Simulation summary

compound; symmetry; system; measured; method; calculated band-gap energy [eV]
Al5C3N; #186; -3% biaxial strain in the (10-10) plane; unstrained Al5C3N (alloy, P63/mmc): band gap = 2.2 eV; HSE12s; 1.13
Ti4C3; C2/m; on the lattice of V4C3; -; HSE06; 0.00
Cs2TlCl3; #71; -0.75% biaxial strain in the (001) plane; -; WC; 3.95
HfSn2S4Se2; Cm; -2.4% biaxial strain in the (001) plane; -; PBEsol0; 1.69
InTe; #225; -; InTe (I4/mcm): band gap = 0.22 eV (polycrystal, optical absorption); HISS; 0.00
Ba2N2I; #15; on the lattice of Ba2N2Br; -; BEEF-vdW; 0.00
monoclinic fergusonite LuNbO4; -; -1% biaxial strain in the (001) plane; -; TASK; 4.61
GaAl3PNAs2; #8; -; -; HSE06; 0.52